Calculated properties

When hexagonal IrPd3 in No. 187 is calculated with GGA-PBE, the computed band gap is 0.00 eV.
When Tl2SnSe3 in P-1 is calculated with HSE06@PBE, the computed smallest direct gap is 1.264 eV. In experiments on Tl2SnSe3 (Pnma), the band gap is 1.3 eV.
We ran GGA-PBE on monoclinic PtPdTe2Se2 in No. 6 and found that its density of states within about 0.2 eV of the Fermi level is 0.419 states/eV per atom.
When GaAl3N4 in Pm (+2.25% biaxial strain in the (001) plane) is calculated with GGA-PBEsol (remark: without LO-TO splitting), the highest zone-center phonon frequency is 704 cm⁻¹.
When monoclinic YLuTa2O8 in No. 3 (-2.4% biaxial strain in the (010) plane) is calculated with SCAN, the mean electron effective mass is 1.74 electron masses.
When a nanosheet of HgZnI4 is calculated with LAK, the computed band gap is 1.41 eV.
When trigonal Hg4SeTe3 in No. 156 (on the lattice of Cd4SeTe3) is calculated with GGA-PBEsol (remark: without LO-TO splitting), the highest zone-center phonon frequency is 164 cm⁻¹.
We ran LAK on tetragonal BaZnPF in No. 129 and found that its hole mass (harmonic mean over directions) is 0.568 m_e.
When tetragonal Hg5S4Se in No. 119 is calculated with RPBE, the formation energy is -0.29 eV per atom.
When antiperovskite Mn3PdN in No. 221 is calculated with GGA-PBE (remark: not the ground state), the density of states within about 0.2 eV of the Fermi level is 0.830 states/eV per atom, the spin polarisation near the Fermi level is 7.14 % and the largest spin moment on one atom is 2.731 μB.
We ran mBJ on trigonal aluminium antimonate (AlSbO4) in No. 154 and found that its mean electron effective mass is 0.69 electron masses.
When orthorhombic SrZrSi2 in No. 38 is calculated with r²SCAN, the density of states at the Fermi level is 0.459 states/eV per atom and the mean Fermi velocity is 4.378 10⁵ m/s.
When hexagonal ScZn2S3F in No. 187 is calculated with GGA-PBEsol, the formation energy is -1.46 eV per atom.
When Sr2ZrSnO6 in Pmm2 (at 6 GPa) is calculated with GGA-PBEsol, the volume is 13.3 Å³ per atom.
We ran TPSS on trigonal Rb2BaMgP2O8 in No. 164 (remark: doubtful: it includes the strain energy of another functional's geometry) and found that its formation energy is -2.53 eV per atom.
When rhombohedral perovskite lanthanum aluminium oxide is calculated with GGA-PBE (remark: doubtful), the hole mass (harmonic mean over directions) is 1.614 m_e.
When zinc blende gallium mononitride (+0.8% biaxial strain in the (001) plane) is calculated with GGA-PBE, the energy relative to the unstrained cell is 1.148 meV/atom and the mean in-plane stress, positive in tension is 1.910 GPa.
We ran LDA on hexagonal stannous sulfide (SnS) in No. 194 and found that its volume is 23.0 Å³ per atom. Measurements on SnS (Pnma) find a volume of 24.19 Å³/atom (diffraction).
When tetragonal aurous bromide (AuBr) in No. 141 (at 2 GPa) is calculated with GGA-PBE, the computed smallest direct gap is 1.748 eV.
When trigonal LaAlInN3 in No. 156 (on the lattice of YAlInN3) is calculated with PET-MAD-S 1.6 (machine-learned potential), the lowest optical phonon at the zone centre (negative if imaginary) is 97.74 cm⁻¹.
When NaCl-type rubidium bromide is calculated with PBE0@PBE, the computed band gap is 6.07 eV. Experiment gives it a band gap of 7.7 eV (single crystal).
We ran r2SCAN+SOC on cubic AsCu3 in No. 221 and found that its volume is 12.7 Å³ per atom. In the lab, AsCu3 (P-3c1) shows a volume of 13.48 Å³/atom (diffraction).
We ran GGA-PBE on tetragonal MnCoPt3Pd3 in No. 115 (-2.4% uniaxial strain along [001]) and found that its mean transverse strain is 0.973 %.
We ran GGA-PBEsol on cubic manganic oxide (+1.5% uniaxial strain along [001]) and found that its computed band gap is 0.00 eV. When Mn2O3 (Ia-3) is measured, the band gap is 1.4 eV (film, optical absorptance).